DFT results

As measured, SiO2 (P3221) has a volume of 12.55 Å³/atom (diffraction). Within non-SCC DFTB (tight binding), monoclinic SiO2 (P21/c, no. 14) is found to have a volume of 13 Å³ per atom.
Within MS1, tetragonal V7Pt (I4/mmm, no. 139) is found to have a volume of 13 Å³ per atom.
Within PET-OMAD-S (machine-learned potential), tetragonal BaPdGeSi2 (I4mm, no. 107) is found to have a volume of 20 Å³ per atom.
tetragonal MgInAlS4 (I-4, no. 82) was studied in r²SCAN+D4, where its volume equals 24 Å³ per atom.
In the lab, unstrained MnPd (P4/mmm) shows a volume of 14.84 Å³/atom (diffraction). Within r2SCAN, L10 MnPd (ε_[001] = +3%, uniaxial) is found to have a volume of 15 Å³ per atom.
Experiment gives unstrained WSe2 (P63/mmc) a volume of 20.15 Å³/atom (diffraction). Within rVV10, 2H-WSe2 (P63/mmc, no. 194) (+1.5% (0001) biaxial strain) is found to have a volume of 22 Å³ per atom.
Within Stillinger-Weber (force field), trigonal Hg2Cd4S3Se3 (P3m1, no. 156) is found to have a volume of 26 Å³ per atom.
Within HSE06, tetragonal CoNiAl4 (P4/mmm, no. 123) is found to have a volume of 15 Å³ per atom.
When unstrained AlAs (F-43m) is measured, the volume is 22.67 Å³/atom (diffraction). cubic AlAs (-1% (111) biaxial strain) was studied in GFN1-xTB (tight binding), where its volume equals 21 Å³ per atom.
Within SG4, CdPbSe2 (Pmc21) is found to have a volume of 31 Å³ per atom.
orthorhombic TaRuPtCu (Pmmm, no. 47) was studied in r²SCAN+rVV10, where its volume equals 14 Å³ per atom.
Ag4IClBr2 (I-4) was studied in HISS, where its volume equals 31 Å³ per atom.
AlB2N3 (Cm) (at 7.5 GPa) was studied in LDA, where its volume equals 8 Å³ per atom.
Sr2Ni2Ru2Si3Ge (C2) (-1.5% biaxial strain in the (001) plane) was studied in HSE06, where its volume equals 17 Å³ per atom.
In the lab, unstrained SrC2 (I4/mmm) shows a volume of 19.09 Å³/atom (diffraction). tetragonal SrC2 (I4/mmm) (+1% biaxial strain in the (100) plane) was studied in PET-OMat-S (machine-learned potential), where its volume equals 20 Å³ per atom.
Within vdW-DF-cx, SrCaCdAsSb (Cmc21) is found to have a volume of 29 Å³ per atom.
Within PET-OMat-S (machine-learned potential), trigonal SrEuCu2As2 (P-3m1, no. 164) is found to have a volume of 22 Å³ per atom.
trigonal BeSe (P-3m1, no. 164) was studied in rev-vdW-DF2, where its volume equals 18 Å³ per atom.
Within SevenNet-l3i5 (machine-learned potential), rhombohedral Ga7P6Sb (R3m, no. 160) is found to have a volume of 22 Å³ per atom.
Experiment gives unstrained HgS (P3221) a volume of 23.55 Å³/atom (diffraction). Within HSE06+D3(BJ), alpha-HgS (+3% (0001) biaxial strain) is found to have a volume of 24 Å³ per atom.
trigonal Li3YAs2 (P-3m1, no. 164) was studied in r2SCAN, where its volume equals 17 Å³ per atom.
Within r2SCAN, rhombohedral TiCuAl2 (R3m, no. 160) is found to have a volume of 15 Å³ per atom.
Within PET-OMat-S (machine-learned potential), orthorhombic CaNiZn (Imma, no. 74) is found to have a volume of 18 Å³ per atom.
Within PBEsol, orthorhombic Hf2ZrTaN4 (Pmm2, no. 25) is found to have a volume of 11 Å³ per atom.
cubic Fr2AgGaF6 (Fm-3m, no. 225) (+0.75% (111) biaxial strain) was studied in PET-MAD-S 1.6 (machine-learned potential), where its volume equals 18 Å³ per atom.
Within LAK, tetragonal MgTiAgIn (P4mm, no. 99) is found to have a volume of 20 Å³ per atom.
tetragonal HfFeGa5 (P4/mmm, no. 123) (ε_[100] = -2.4%, uniaxial) was studied in PBEsol, where its volume equals 15 Å³ per atom.
orthorhombic TaVCo6 (Cmmm, no. 65) was studied in SevenNet-0 (machine-learned potential), where its volume equals 12 Å³ per atom.
Within LDA, cubic W3Cr (Pm-3n, no. 223) is found to have a volume of 15 Å³ per atom.
Within r2SCAN, monoclinic Ti2WC2 (Cm, no. 8) is found to have a volume of 12 Å³ per atom.
trigonal KMgPCl6 (P312, no. 149) (+1.2% (10-10) biaxial strain) was studied in PBEsol, where its volume equals 27 Å³ per atom.
Tl3BiTe4 (I4/mmm) was studied in PET-MAD-S 1.6 (machine-learned potential), where its volume equals 34 Å³ per atom.